DFT results

Crystal; Symmetry; Case; Functional; Remark; Result; experiment
Bi2Sb2Se3Te3; C2/m; neutral Te vacancy (6-fold site), 30-atom cell; B1WC; doubtful; "theoretical widest gap near the Fermi level 0.420 eV; theoretical gap between filled and empty levels 0.420 eV"; -
Pd5In2Ge; #55; (100) face, 5.6 Å thick film; DFT (PBEsol); -; surface energy 1.21 J/m2; -
Zr4TiIn5; P4/mmm; -; PET-OMAD-S (machine-learned potential); -; lowest optical phonon at the zone centre (negative if imaginary) 47.41 cm⁻¹; -
YAgAl; P-6m2; neutral Y vacancy (site 1 of 2), 36-atom cell, from the pure elements; AM05; doubtful: it includes the strain energy of another functional's geometry; formation energy 3.34 eV; -
SrCoO2Br; Cmcm; Cl substituting for Br, 1 in 6; DFT-LDA; -; "density of states within about 0.4 eV of the Fermi level 0.646 states/eV per atom; spin polarisation near the Fermi level -91.23 %; net spin moment of the cell 11.99 μB; largest spin moment on one atom 1.610 μB"; -
Al3BAs2P2; #8; -; GFN1-xTB (tight binding); -; "longitudinal speed of sound in a polycrystal 6.425 km/s; transverse speed of sound in a polycrystal 3.520 km/s; elastic Debye temperature 437.1 K"; -
TiO2-II; -; Lu on the Ti site, on 1 of 16 sublattice sites; DFT (PBEsol); -; "theoretical widest gap near the Fermi level 2.705 eV; theoretical gap between filled and empty levels 0.000 eV"; TiO2 (Pbcn): band gap = 3.18 eV (powder, nanostructure, valence-loss EELS and UV-VIS diffuse reflectance)
MoSeTe; #186; nanosheet, 2 ML; rev-vdW-DF2; doubtful; hole mass (harmonic mean over directions) 1.784 m_e; -
DyAgAu4; I-4m2; -; HSE06 hybrid DFT; -; theoretical band gap 0.00 eV; -
EuHgPb; #186; (10-10) face, 17.2 Å thick film; PET-OMat-S (machine-learned potential); -; surface energy 0.63 J/m2; -
Pb2Ca2SbBiS; #107; -; MACE-MPA-0 (machine-learned potential); -; highest zone-centre vibration of the computed cell 355.2 cm⁻¹; -
ordered In0.4Ga0.6As0.2Sb0.8; #8; neutral Ga on the In site (next to 3 As and 1 Sb), supercell size: 30 atoms, reference: pure elements; LAK; doubtful: it includes the strain energy of another functional's geometry; formation energy 0.00 eV; -
K2H2AlOF5; #63; Ge on the Al site, on 1 of 4 sublattice sites; r2SCAN meta-GGA; -; substitution energy 7.23 eV; -
Nb10Sn7; #162; -; WC; -; density of states within about 0.4 eV of the Fermi level 0.661 states/eV per atom; -
Y3Rh2PdIn3; #189; (10-10) face, 6.5 Å thick film; DFT (PBEsol); -; density of states within about 0.2 eV of the Fermi level 0.687 states/eV per atom; -
Co6NiPd; #25; -; PET-OMat-S (machine-learned potential); -; volume 11.5 Å³/atom; -
V3Zn2N; #213; (001) face, 8.1 Å thick film; r2SCAN meta-GGA; -; surface energy 2.88 J/m2; -
W2P3; #12; (100) face, 10.4 Å thick film; DFT-LDA; -; density of states within about 0.2 eV of the Fermi level 0.441 states/eV per atom; -
Cr3Si-type Nb3Al; -; Ir on the Al site, on 1 of 8 sublattice sites; OFR2; doubtful: it includes the strain energy of another functional's geometry; substitution energy -1.34 eV; -
MgPd2As; #63; (001) face, 10.8 Å thick film; mBEEF; -; theoretical band gap 0.00 eV; -
Rb2TeBr4I2; #87; -; LAK; -; hole mass (harmonic mean over directions) 1.065 m_e; -
CrPt6Au; #123; Ga on the Pt site (next to 4 Au and 8 Pt), on 1 of 24 sublattice sites; PET-OMat-S (machine-learned potential); -; substitution energy -1.03 eV; -
InAlSe3; Cmc21; neutral Se-on-Al antisite, 30-atom cell; rVV10; -; "net spin moment of the cell 1 μB; largest spin moment on one atom 0.289 μB"; -
LiSrCuF6; #149; Cl on the F site, on 1 of 18 sublattice sites; LDA+U; -; "net spin moment of the cell 4 μB; largest spin moment on one atom 1.107 μB"; -